| formula | space group | system | experimental value | method | remark | result |
|---|---|---|---|---|---|---|
| Cu3V2O8 | P-1 | - | - | PBEsol | doubtful: it relaxed to a cell whose proportions differ from the given one's by over 8% | net magnetization 0.08 Bohr magnetons per atom |
| HfScO | No. 129 | - | - | vdW-DF3-opt2 | - | computed VBM–CBM gap 0.00 eV |
| NiIrMo2 | No. 47 | - | - | MACE-MPA-0 (machine-learned potential) | - | Voigt–Reuss–Hill shear modulus 115.9 GPa; Young's modulus (Voigt–Reuss–Hill average) 304.3 GPa; Voigt-Reuss-Hill Poisson ratio ν_VRH 0.312; longitudinal acoustic velocity (polycrystalline average) 5.694 km s⁻¹; shear sound speed (polycrystalline) 2.974 km s⁻¹; Debye temperature (elastic) 410.8 K |
| ordered Mg0.25Hg0.5Zn0.25Se | No. 160 | - | - | r2SCAN+D3(BJ)-ATM | - | V/N 26.6 Å3/atom |
| MgAl3O | Pm-3m | - | - | r2SCAN | - | ΔHf -0.23 eV/atom |
| Sn2TiVC4 | No. 156 | - | - | r2SCAN+rVV10 | - | ΔHf 0.38 eV/atom |
| TaW2Ge6 | C222 | - | - | PET-OMat-S (machine-learned potential) | - | ΔHf 0.03 eV/atom |
| SiSe2 | No. 122 | - | SiSe2 (phase not stated): formation enthalpy = -177.6 kJ/mol, or -0.6136 eV/atom (single crystal, 298.15 K, fluorine combustion calorimetry) | TM | - | ΔHf -0.46 eV/atom |
| Sn2InMg9 | No. 123 | at the lattice parameters of Mg9InGa2 | - | HSE06 | - | electronic density of states near the Fermi level (within about 0.4 eV) 0.311 states/eV per atom |
| Al3Ni | No. 12 | +2% [100] uniaxial strain, lateral dimensions fixed | - | PBEsol | - | electronic density of states near the Fermi level (within about 0.2 eV) 0.480 states/eV per atom; average electron speed at the Fermi level 6.693 10⁵ m/s; strain-induced change in total energy 2.134 meV atom⁻¹; uniaxial stress (+ tensile, − compressive) 2.466 GPa |
| ZnTe | P6422 | +1.2% biaxial strain in the (11-20) plane | unstrained ZnTe (F-43m): volume = 28.22 Å³/atom (diffraction) | WC | - | V/N 25.2 Å3/atom |
| BiGa2SbSe8 | No. 65 | - | - | PBEsol | - | ΔHf -0.02 eV/atom |
| InIr2Sr2Si | No. 99 | - | - | r2SCAN | - | c-axis resistivity scaling figure of merit (ρ0λ) 24.12 10⁻¹⁶ Ω m² |
| Zn2Ni2Sr | No. 69 | - | - | MACE-MPA-0 (machine-learned potential) | - | V/N 18.2 Å3/atom |
| AgAlS2 | P3m1 | -2.4% biaxial strain in the (11-20) plane, other dimensions held | - | WC | - | strain-induced change in total energy 15.85 meV atom⁻¹; mean biaxial stress (tension positive) -6.189 GPa |
| ordered Mg0.2Cd0.2Zn0.6S | No. 160 | -2% strain applied along the [1-100] axis | - | PBEsol | - | V/N 20.8 Å3/atom |